orthorhombic PdTi martensite by PBEsol → DOS within ~0.2 eV of EF 1.165 states/eV per atom, average electron speed at the Fermi level 2.917 10⁵ m/s
Heusler AlCo2Ta by PBEsol → net magnetic moment μ 0.49 μB/atom; vs experiment: saturation moment per atom 0.375 μB
tetragonal AlIn2As2Sb (No. 119) by r2SCAN → a-axis lattice constant 4.323 Å, c 18.29 Å, density ρ 5.133 g/cc, average nearest-neighbor distance 2.605 Å, minimum distance from As to its nearest neighbors 2.513 Å, maximum distance from As to its first-shell neighbors 2.657 Å
orthorhombic TaK3S2Se2 (No. 42) by r2SCAN → lowest zone-center optical phonon frequency (negative if imaginary) 55.17 cm⁻¹, orientationally averaged electronic relative permittivity εr,∞ 3.716, directionally averaged long-wavelength refractive index 1.928